First-principles data

In experiments on MgMnGe (P4/nmm), a = 3.963, c = 6.55 Å (diffraction). Within PBEsol, MgMnGe (P4/nmm) is found to have a lattice constant a of 3.828 Å, a lattice constant c of 6.444 Å, a density of 5.340 g/cm³, a mean distance to the nearest neighbour of 2.556 Å and a shortest distance between two atoms of 2.446 Å.
Within r2SCAN, LuPd2Si (Pnma) is found to have a lattice constant a of 7.151 Å, a lattice constant b of 6.961 Å, a lattice constant c of 5.425 Å, a density of 10.23 g/cm³, a mean distance to the nearest neighbour of 2.569 Å and a shortest distance between two atoms of 2.457 Å.
K4Y2Sb2Se7I (Cm) (far pair) was studied in r2SCAN, where its lattice constant a equals 15.01 Å, its lattice constant b equals 17.08 Å, its lattice constant c equals 9.290 Å and its shortest distance between the two I atoms equals 6.191 Å.
MoReS3Se (P2/m) was studied in r²SCAN+D3(BJ), where its lattice constant a equals 5.584 Å, its lattice constant b equals 3.165 Å, its lattice constant c equals 12.47 Å, its density equals 6.892 g/cm³, its mean distance to the nearest neighbour equals 2.398 Å and its β of the conventional cell equals 90.04 °.